crystal  symmetry  system  method  remark  result  expt.
BiGe2S5Sb  -  nanosheet, isotropic in-plane strain of +2.25%  PET-OMat-S (machine-learned potential)  -  energy relative to the unstrained structure 6.784 meV per atom; mean normal membrane stress (tension positive) 3.112 N/m  -
ordered GaP0.75As0.25  Amm2  at 1.5 GPa  DFT-PBE  -  cell parameter a 3.911 Å; unit-cell edge length b 7.819 Å; lattice parameter c 11.05 Å; crystal density 4.391 g/cm^3; mean distance to the closest neighbouring atom 2.380 Å; shortest As nearest-neighbour distance 2.427 Å  -
Hf4N5Sc  I4/m  -2% [110] uniaxial strain  SevenNet-l3i5 (machine-learned potential)  -  energy relative to the unstrained structure 4.739 meV per atom; tension-positive uniaxial stress -6.556 GPa  -
Y4Sb2Te3  P-43m  at 2 GPa  PET-OMat-S (machine-learned potential)  -  volume 38 A^3/atom  -
rutile-type F2Pd  P42/mnm  -  PET-OMat-S (machine-learned potential)  -  volume 14 A^3/atom  volume 13.87 Å³/atom (diffraction)
CaO6PbSn2  P4/mmm  -  DFT (LDA)  -  calculated direct gap Eg,dir 2.420 eV  -
CsCl-type MgPd  -  -  CHGNet 0.3.0 (machine-learned potential)  without LO-TO splitting  maximum zone-center phonon frequency (no LO-TO splitting) 139 cm^-1  -
InLi3SrTe4  P-43m  -  DFT-PBE  doubtful  average high-frequency dielectric constant 5.802; n_avg (long-wavelength limit, mean over directions) 2.409  -
BP  P63/mmc  -  GFN1-xTB (tight binding)  -  isotropic shear modulus μ (Hill approximation) 39.04 GPa; Young's modulus (Voigt–Reuss–Hill average) 100.1 GPa; structural energy difference relative to the P-6m2 form -1.51 meV per atom; Voigt-Reuss-Hill Poisson ratio ν_VRH 0.282  BP (F-43m): shear modulus 136 GPa, Young's modulus 324 GPa, Poisson's ratio 0.19
Hf3SnO8  Amm2  -  DFT-PBEsol  -  crystal density 9.743 g/cm^3; mean distance to the closest neighbouring atom 2.042 Å; cell parameter a 3.550 Å; unit-cell edge length b 7.173 Å; lattice parameter c 10.47 Å; average Sn-site bond length (4 nearest neighbors) 2.050 Å  -
monoclinic CNa2O3  -  -  DFT-PBEsol  -  volume 11 A^3/atom  volume 11.52 Å³/atom (diffraction)
Ba2O6SnTi  P4/mmm  -2.25% (001) biaxial strain, out-of-plane dimension fixed  rigid-ion Morse (force field)  -  energy relative to the unstrained structure 16.74 meV per atom; half-trace of the in-plane stress tensor (compression negative) -9.470 GPa  -
C6Ta5W  C2/m  -  PET-OMat-S (machine-learned potential)  -  compression modulus 328 GPa  -
ordered Sn0.375Si0.625  C2/c  -2.4% [100] uniaxial strain  DFT-PBE  -  d_max from Si to its first coordination shell 2.640 Å; mean transverse strain ε_trans 0.511 %  -
KLaMg2O4  P4/mmm  ε_biax = -1.5% in the (001) plane  DFT-PBEsol  -  calculated band gap 1.0 eV  -
ordered MoS1.5Se0.5  -  nanosheet, isotropic in-plane strain of +0.5%  SCAN  doubtful  IP 6.2 eV  -
GeSi3Ti2V2  Pm  -  DFT-r2SCAN  doubtful: it includes the strain energy of another functional's geometry  ΔEf -0.5 eV atom⁻¹  -
In  Pm-3m  at 1 GPa  PBE+D3(BJ)  -  mean density of states in a window of roughly ±0.2 eV centred on EF 0.524 states/eV per atom; mean Fermi speed 13.85 10⁵ m/s; C11 99.96 GPa; C12 16.71 GPa; C44 -6.24 GPa  -
AsCdClPb  P3m1  at the lattice parameters of CdPbPCl  RPBE  -  calculated band gap 0.0 eV  -
Al3LaNi  I4mm  -  DFT-PBE  -  crystal density 4.760 g/cm^3; mean distance to the closest neighbouring atom 2.565 Å; cell parameter a 4.297 Å; lattice parameter c 10.53 Å; average Ni-site bond length (5 nearest neighbors) 2.424 Å  -
Cd4Fe6O13  Fmm2  -  PBE+U  -  volume 16 A^3/atom  -
MnSe2Zn  P3m1  ε_biax = -1.6% in the (11-20) plane  BLYP  -  largest local spin magnetic moment μ_spin 4.289 μB; energy relative to the unstrained structure 3.487 meV per atom; half-trace of the in-plane stress tensor (compression negative) -1.262 GPa  -
ordered Sc0.25Al0.75N  Pm-3m  +1% [110] uniaxial strain  DFT-PBEsol  -  softest optical mode frequency at q = 0 (negative if unstable) 245.2 cm^-1; average high-frequency dielectric constant 6.666  -
Al6MoNb  C2/m  -  DFT (LDA)  -  mean density of states in a window of roughly ±0.2 eV centred on EF 0.416 states/eV per atom  -